Simulation summary

CdSnSeBr2 (Cmcm) was studied in G0W0 with the Wannier-Mott model (from r2SCAN), where its energy of the lowest-lying direct excitonic state at the G₀W₀+BSE level equals 3.14 eV. rubidium hexafluorophosphate (RbPF6) (R-3) was studied in DFT-HSE06, where its calculated VBM–CBM gap equals 10.25 eV. Within DFT-r2SCAN, Co3Se2S (Pmmn) (spin polarisation off) is found to have a ρ of 5.74 g/cc, a cohesive energy of 3.92 eV atom⁻¹ and a density of states at the Fermi energy of 0.904 per eV per atom. Within r2SCAN+rVV10, Rb2SnI (I-42m) (remark: the crystal is unstable) is found to have an iodine loss energy referenced to the elemental solid of 3.19 eV per I atom. Within DFT-r2SCAN, LaIr2Si2 (P4/nmm) is found to have a mean atomic volume of 17.6 Å3/atom. As measured, LaIr2Si2 (I4/mmm) has a volume of 17.18 Å³/atom (diffraction). CsRbNaAs7 (P1) was studied in DFT-HSE06, where its calculated VBM–CBM gap equals 1.85 eV. CaCdF4 (I41/amd) was studied in DFT-r2SCAN, where its magnetization M equals 0.00 μB per atom. Within DFT-r2SCAN, MgSb2O6 (P42/mnm) is found to have an E_f of -1.95 eV atom⁻¹. In the lab, MgSb2O6 (P42/mnm) shows a formation enthalpy of -1.996 eV per atom (at 298 K, from the Gibbs energy and entropy). Rb3V3O8 (P-3m1) was studied in DFT-r2SCAN, where its largest local moment equals 1.42 Bohr magnetons and its volume magnetization μ0M equals 0.00 T. Al2SiO5 (C2/c) was studied in DFT-r2SCAN, where its shear elastic modulus equals 156.3 GPa and its modulus of elasticity equals 389 GPa. Experimentally, Al2SiO5 (sillimanite, Pnma) has a shear modulus of 91.5 GPa (298 K, Voigt-Reuss-Hill average) and a Young's modulus of 236 GPa (single crystal, isotropic average). hafnium oxysulfide (HfOS) (P2_13) was studied in DFT-r2SCAN, where its shear elastic modulus equals 65 GPa and its modulus of elasticity equals 170 GPa. Within DFT-PBE, Y2RuIrGa2 (Pmn21) is found to have a magnetization M of 0.00 μB per atom.